DFT results

formula  space group  case  theory  remark  result  lab value
chalcopyrite cadmium tin diphosphide  I-42d, #122  r2SCAN+rVV10 optimized structure  GGA-PBEsol  on the structure from r²SCAN+rVV10, of the electrons alone, at long wavelengths  refractive index 3.63; birefringence 0.0876  refractive index = 3.1 (chalcopyrite, at 1600 nm)
zircon-type cerium orthovanadate  -  -  B3LYP  -  spin moment of Ce 0.95 μB  -
Tl3TaS4 (thallium tantalum sulfide)  I-43m, #217  -  OFR2  -  lattice constant a 7.639 Å  a = 7.67 Å (diffraction)
Ni2NbAl  Fm-3m  -  r2SCAN meta-GGA  -  volume 13.1 Å³ per atom  -
rock-salt CaO  Fm-3m  -  PBE+D3  -  static dielectric constant 15.3  static permittivity = 11.1 (infrared dielectric response)
AlB2-type HfB2  P6/mmm  -  revPBE+D3  -  formation energy -1.13 eV per atom  formation enthalpy = -329 kJ/mol (298 K)
beryl (Be3Al2Si6O18)  -  -  BEEF-vdW  -  bulk modulus 169 GPa  bulk modulus = 170 GPa (beryl, single crystal, isothermal, single-crystal XRD compression)
rock-salt RbF  Fm-3m  -  MS2  -  TO phonon at Γ 146 cm⁻¹  zone-centre TO phonon = 154 cm⁻¹
beta-gallium(III) nitride  -  -  RPBE  -  formation energy -0.29 eV per atom  GaN (P63mc): formation enthalpy = -37.7 kcal/mol (standard heat of formation extracted from N2 equilibrium pressure curve, equilibrium N2 pressure)
CeMoO4Cl  Pc, #7  -  optB88-vdW  -  formation energy -2.73 eV per atom  -
szomolnokite (FeSO4·H2O)  C2/c  -  r²SCAN+rVV10  -  isotropic shear modulus 25.6 GPa; isotropic Young's modulus 66.8 GPa; isotropic Poisson's ratio 0.304; elastic constant C11 135 GPa; elastic constant C12 62.9 GPa; elastic constant C13 39.0 GPa  -
palladium thiophosphate (Pd3P2S8)  P-3m1, #164  r2SCAN+rVV10 optimized structure  LC-ωPBE  -  calculated least direct gap 7.82 eV  -